Calculated properties

| Compound | Space group | System | experimental value | Theory | Remark | Result |
|---|---|---|---|---|---|---|
| B20 PtAl | P2₁3 | holes | - | HSE06 + SOC | - | thermopower at 600 K for a doping level of 1e+18 cm⁻³ 30 uV/K; thermopower at 600 K for a doping level of 1e+19 cm⁻³ 30 uV/K; thermopower at 600 K for a doping level of 1e+20 cm⁻³ 32 uV/K; thermopower at 600 K for a doping level of 1e+21 cm⁻³ 41 uV/K |
| double perovskite Sr₂CrOsO₆ | R3̄ | - | - | r2SCAN+U | - | u_rms,∥c(Sr, 298 K) 0.080 Å; root-mean-square displacement of strontium perpendicular to the c axis at 298 K 0.079 Å; u_rms,∥c(Cr, 298 K) 0.053 Å; root-mean-square displacement of chromium perpendicular to the c axis at 298 K 0.054 Å; u_rms,∥c(Os, 298 K) 0.047 Å; root-mean-square displacement of osmium perpendicular to the c axis at 298 K 0.047 Å |
| C14H8Ag2N8 | P-1 | electrons | - | r2SCAN + SOC | - | thermopower at 600 K for a doping level of 1e+18 cm⁻³ -651 uV/K; thermopower at 600 K for a doping level of 1e+19 cm⁻³ -453 uV/K; thermopower at 600 K for a doping level of 1e+20 cm⁻³ -259 uV/K; thermopower at 600 K for a doping level of 1e+21 cm⁻³ -84 uV/K |
| Sr₂YPtO₆ | P2₁/c | - | - | DFT-r2SCAN | - | average phonon frequency 297 1/cm; ΘD from the first moment of the phonon DOS 570 K; width of the largest phonon bandgap 124 1/cm; ZPE 55.3 meV per atom; cv at 298 K 0.368 kJ/(kg K) |
| Ag₂Zn(CO₃)₂ | R3̄ | - | - | DFT-r2SCAN | - | Ag RMS displacement per axis at 0 K 0.048 Å; Zn RMS displacement per axis at 0 K 0.045 Å; C RMS displacement per axis at 0 K 0.054 Å; O RMS displacement per axis at 0 K 0.065 Å |
| SrCa₅Se₆ | C2/m | electrons | - | HSE06 + SOC | - | thermopower at 900 K for a doping level of 1e+18 cm⁻³ -630 uV/K; thermopower at 900 K for a doping level of 1e+19 cm⁻³ -432 uV/K; thermopower at 900 K for a doping level of 1e+20 cm⁻³ -238 uV/K; thermopower at 900 K for a doping level of 1e+21 cm⁻³ -78 uV/K |
| 3R-MoS₂ | - | holes | - | r2SCAN + SOC | The undoped crystal's own electrons and holes change the coefficient by 10 μV/K or more up to 10¹⁸ per cm³ at 900 K, and the second set's often at heavier doping and lower temperature too. Those values hang on the gap, and on giving electrons and holes the same relaxation time. r2SCAN usually makes a gap too narrow. HSE06 gives these bands a gap of 1.41 eV | thermopower at 900 K for a doping level of 1e+18 cm⁻³ 438 uV/K; thermopower at 900 K for a doping level of 1e+19 cm⁻³ 400 uV/K; thermopower at 900 K for a doping level of 1e+20 cm⁻³ 213 uV/K; thermopower at 900 K for a doping level of 1e+21 cm⁻³ 77 uV/K |
| SrTiTeO6 | P312 | holes | - | HSE06 + SOC | The holes are so heavy that they may hop rather than move in bands, which the calculation assumes | thermopower at 900 K for a doping level of 1e+18 cm⁻³ 860 uV/K; thermopower at 900 K for a doping level of 1e+19 cm⁻³ 662 uV/K; thermopower at 900 K for a doping level of 1e+20 cm⁻³ 463 uV/K; thermopower at 900 K for a doping level of 1e+21 cm⁻³ 265 uV/K |
| AgNi₂RuO₆ | R3 | - | - | r2SCAN+U and HSE06 | - | frequency of the strongest IR mode 457 1/cm; intensity of the strongest infrared line 2825 km/mol; total infrared intensity 11356 km/mol; ωLO,max 631 1/cm |
| ordered ZnSe₀.₈₇₅S₀.₁₂₅ | F4̄3m | holes | - | PBEsol on HSE06 bands + SOC | - | charge-carrier drift mobility μ at a temperature of 300 K 75 cm²/Vs; weighted mobility (T = 300 K) 78 cm²/Vs; diffusion coefficient D at 300 K 1.9 cm²/s; transport relaxation time τ at 300 K 29 fs; acoustic phonon contribution to resistivity (to the nearest 5%) 5; m*_cond(300 K) 0.68 m_e |
| Y₃InO₆ | Cmc2₁ | at 600 K | - | DFT-r2SCAN | - | cutoff frequency for 50% of the phonon heat transport in 100 nm grains 82 1/cm; cutoff frequency for 90% of the phonon heat transport in 100 nm grains 284 1/cm |
| K₂Sn(NH₂)₆ | R3̄ | electrons | - | HSE06 + SOC | - | maximum power factor divided by relaxation time at 300 K 2.8 ×10¹⁰ W/(m K² s); maximum power factor divided by relaxation time at 600 K 7.8 ×10¹⁰ W/(m K² s); maximum power factor divided by relaxation time at 900 K 14 ×10¹⁰ W/(m K² s) |
| BaSe₃ | P4̄2₁m | at 300 K | thermal conductivity 1.07 W/(m K) (polycrystal, 295 K, total thermal conductivity of a semiconductor) | r2SCAN+rVV10 | - | lattice thermal conductivity κL 1.3 W/m·K; isotopically pure κph 1.3 W/m·K; phonon thermal conductivity κph in grains of size 100 nm 1.0 W/m·K; thermal diffusivity due to phonons 0.93 mm²/s; volumetric specific heat at constant volume 1.42 MJ/(m³ K); heat-capacity-weighted mean anharmonic linewidth relative to frequency (%) 2.8 |
| BaCaSnSb₂ | Cmc2₁ | - | - | r2SCAN+rVV10 | - | nonpolar reference energy per atom above the polar state 68.5 meV per atom |
| double perovskite Cs₂NaInF₆ | - | at 300 K | - | DFT-r2SCAN | - | median mean free path (MFP) of heat-conducting phonons 17 nm; thermal-conductivity-weighted median phonon group velocity 2.0 km s⁻¹; median lifetime of the phonons responsible for heat conduction 7.1 ps |
| NiPtHfO6 | P42nm | at 300 K | - | r2SCAN+U | - | 100 × F_cubic/F_harmonic at classical thermal displacements 15; Γ_4ph as a percentage of Γ_total for heat-carrying phonons 6; percentage of κ_lat carried by phonon coherences 4 |
| AgMgGaSe₃ | Cm | - | - | r2SCAN+rVV10 and r2SCAN | - | square of the largest thickness-shear coupling factor k 2.7 %; maximum effective transverse piezoelectric coefficient e31,f 0.26 C m⁻²; energy-harvesting figure of merit FOM_max 0.9 GPa |
| CuCrP2Se6 | C2 | - | - | r2SCAN+rVV10 | without LO-TO splitting | maximum zone-center phonon frequency (no LO-TO splitting) 490 1/cm |
| Ag₃SbS₄ | I4̄2m | holes | - | HSE06 + SOC | - | maximum power factor divided by relaxation time at 300 K 21 ×10¹⁰ W/(m K² s); maximum power factor divided by relaxation time at 600 K 55 ×10¹⁰ W/(m K² s); maximum power factor divided by relaxation time at 900 K 76 ×10¹⁰ W/(m K² s) |
| CaBiO₃ | R3 | - | - | DFT-r2SCAN | - | dominant Raman mode frequency 590 1/cm; area percentage of the strongest Raman peak 33; Raman efficiency of the strongest peak 710 ×10⁻⁹ per cm per sr; total Raman scattering efficiency 2200 ×10⁻⁹ per cm per sr; average electronic permittivity εel 4.69 |
| CuBSe₂ | Pna2₁ | at 300 K | - | DFT-r2SCAN | - | median mean free path (MFP) of heat-conducting phonons 160 nm; thermal-conductivity-weighted median phonon group velocity 2.8 km s⁻¹; median lifetime of the phonons responsible for heat conduction 47 ps |
| Ag₂ZnO₄ | I4₁/a | - | - | DFT-r2SCAN | - | E above hull 115 meV per atom; cohesive energy Ec 3.10 eV per atom; mass per unit volume 7.08 g/cm^3 |
| AgCuCrF₆ | C2/c | at 300 K | - | r2SCAN+U | - | median mean free path (MFP) of heat-conducting phonons 4.6 nm; thermal-conductivity-weighted median phonon group velocity 1.6 km s⁻¹; median lifetime of the phonons responsible for heat conduction 3.0 ps |
| Sr₅Cu₂O₈ | I4/mmm | - | - | DFT-r2SCAN | - | E above hull 36 meV per atom; cohesive energy Ec 4.90 eV per atom; mass per unit volume 5.43 g/cm^3 |
| Sr5Sn2P6 | Pbam | - | - | r2SCAN+rVV10 | - | E above hull 0.0 meV per atom; cohesive energy Ec 3.97 eV per atom; mass per unit volume 4.11 g/cm^3; DFT+SOC formation energy -1.050 eV per atom |
| MoAlB MAB phase | Cmcm | - | - | r2SCAN + SOC | The undoped crystal's own electrons and holes change the coefficient by 10 μV/K or more up to 10²¹ per cm³ at 300 K, up to 10²¹ at 600 K and up to 10²¹ at 900 K, and the second set's often at heavier doping and lower temperature too. Those values, of which some even have their sign reversed, hang on the overlap, and on giving electrons and holes the same relaxation time. r2SCAN can close a real gap. HSE06 gives these bands no gap | thermoelectric power of the undoped crystal parallel to the a axis at 300 K -9 uV/K; thermoelectric power of the undoped crystal parallel to the a axis at 600 K -10 uV/K; thermoelectric power of the undoped crystal parallel to the a axis at 900 K -3 uV/K; undoped b-axis Seebeck coefficient at 300 K -35 uV/K; undoped b-axis Seebeck coefficient at 600 K -60 uV/K; undoped b-axis Seebeck coefficient at 900 K -72 uV/K |
| MgInF₅ | C2/c | at 300 K | - | DFT-r2SCAN | - | 100 × F_cubic/F_harmonic at classical thermal displacements 20; Γ_4ph as a percentage of Γ_total for heat-carrying phonons 21; percentage of κ_lat carried by phonon coherences 20 |
| Ba₂Ge₂Te₅ | Pna2₁ | - | - | r2SCAN+rVV10 | - | upper limit of the energy barrier to polarisation reversal 125 meV per atom; potential-well depth of the polar phase (upper limit) 11.5 meV per atom; nonpolar reference energy per atom above the polar state 11.5 meV per atom |
| BiCoIrO₆ | P4₂nm | at 300 K | - | r2SCAN+U | - | phonon thermal conductivity along the a axis 10 W/m·K; κph ∥ b 10 W/m·K; κL,c 11 W/m·K |
| Sm3AgSiS7 | P63 | at 300 K | - | DFT-r2SCAN | - | median speed of the phonons responsible for heat conduction along the easiest heat-flow direction 1.8 km s⁻¹; median phonon scattering time for heat-carrying modes in the direction of best heat conduction 9.8 ps |
| KAgCO₃ | Ibca | - | - | DFT-r2SCAN | - | high-frequency edge of the phonon DOS 1559 1/cm; highest LO phonon frequency at Γ 1559 1/cm; average phonon frequency 452 1/cm; ΘD from the first moment of the phonon DOS 867 K; width of the largest phonon bandgap 299 1/cm; ZPE 84.0 meV per atom |
| MgNiF₆ | R3̄ | - | - | r2SCAN+U | - | average on-site harmonic force constant for magnesium 157 N/m; average on-site harmonic force constant for nickel 761 N/m; average on-site harmonic force constant for fluorine 170 N/m |